DFT results

r2SCAN predicts that Ca3CdAl6O12 [R3m] has a theoretical least direct gap of 2.67 eV. Measurements on BiBr0.5I0.5 (alloy, C2/m) find a band gap of 0.1 eV (77 K, laser ARPES on cleaved). HSE06 predicts that Bi2IBr [C2/m] has a theoretical least direct gap of 1.05 eV. HSE06 predicts that monoclinic Na2OHBr [P21/m, monoclinic] has a theoretical least direct gap of 4.97 eV. HSE06 gives RbKTe2 [Pmc21] a theoretical least direct gap of 1.68 eV. r2SCAN+rVV10 predicts that BaB2Se6 [Cmce] has a theoretical least direct gap of 1.98 eV. HSE06 gives AlBrSe [P2$_1$/c, monoclinic] a theoretical least direct gap of 4.58 eV. r2SCAN+rVV10 gives BeF$_7$NaSn [P2$_1$/c, monoclinic] a theoretical least direct gap of 6.32 eV. Experiment gives InS (Pnnm) a smallest direct gap of 2.58 eV (orthorhombic, single crystal, 10 K, optical absorption). HSE06 predicts that orthorhombic InS [Pnnm] has a theoretical least direct gap of 2.24 eV. HSE06 gives O$_8$P$_2$W [C2/m, monoclinic] a theoretical least direct gap of 3.62 eV. r2SCAN predicts that CaMgP$_4$Si$_2$ [I$\bar{4}$, tetragonal] has a theoretical least direct gap of 1.68 eV. r2SCAN+rVV10 predicts that LaVO4 [P21/c] has a theoretical least direct gap of 4.03 eV. HSE06 predicts that BiCdClO$_2$ [P2$_1$/m, monoclinic] has a theoretical least direct gap of 4.28 eV. HSE06 predicts that Cl$_6$Cs$_2$Pd [P$\bar{3}$m1, trigonal] has a theoretical least direct gap of 2.59 eV. HSE06 gives CaMn2As2 [P63/mmc] a theoretical least direct gap of 1.86 eV. When NaS2Sb (alloy, Fm-3m) is measured, the smallest direct gap is 2.0 eV (film, optical absorption). HSE06 gives NaS$_2$Sb [R$\bar{3}$m, rhombohedral] a theoretical least direct gap of 1.75 eV. r2SCAN gives K3Li(SO4)2 [P-3m1] a theoretical least direct gap of 6.72 eV. HSE06 predicts that Al$_2$Be$_2$S$_5$ [P1, triclinic] has a theoretical least direct gap of 4.21 eV. HSE06 gives Cl$_7$Ga$_2$I [C2, monoclinic] a theoretical least direct gap of 3.06 eV. HSE06 predicts that AgAuS [Fddd] has a theoretical least direct gap of 2.12 eV and a theoretical band gap with spin-orbit coupling of 1.06 eV. r2SCAN+rVV10 predicts that Cl$_3$RbSr [Pnma, orthorhombic] has a theoretical least direct gap of 6.04 eV. r2SCAN gives GaKO$_6$Sn$_2$ [C2/m, monoclinic] a theoretical least direct gap of 3.14 eV. HSE06 gives SrCdBiH [P-3m1] a theoretical least direct gap of 0.52 eV. HSE06 predicts that BrNbO$_2$ [P4/nmm, tetragonal] has a theoretical least direct gap of 2.48 eV. HSE06 predicts that HfO$_9$Re$_2$ [P$\bar{4}$m2, tetragonal] has a theoretical least direct gap of 3.87 eV. HSE06 predicts that Cl$_3$Sb [P6$_3$/mmc, hexagonal] has a theoretical least direct gap of 3.93 eV. As measured, In2Te4Zn (I-4) has a smallest direct gap of 1.87 eV (reflectivity). r2SCAN+rVV10 predicts that defect chalcopyrite In$_2$Te$_4$Zn has a theoretical least direct gap of 1.37 eV. HSE06 gives PbS$_2$Sb$_2$Se$_2$ [R$\bar{3}$m, rhombohedral] a theoretical least direct gap of 0.44 eV. HSE06 predicts that Cs2Sr2BiAs [P4mm] has a theoretical least direct gap of 1.53 eV. HSE06 predicts that Al$_3$Br$_{12}$La [P3$_1$21, trigonal] has a theoretical least direct gap of 4.85 eV. HSE06 predicts that Hf2N2Se [Immm] has a theoretical least direct gap of 2.96 eV. HSE06 gives Br$_3$InRb [R$\bar{3}$, rhombohedral] a theoretical least direct gap of 2.26 eV. HSE06 predicts that Cu$_2$RbS$_4$Ta [Pbcm, orthorhombic] has a theoretical least direct gap of 3.01 eV.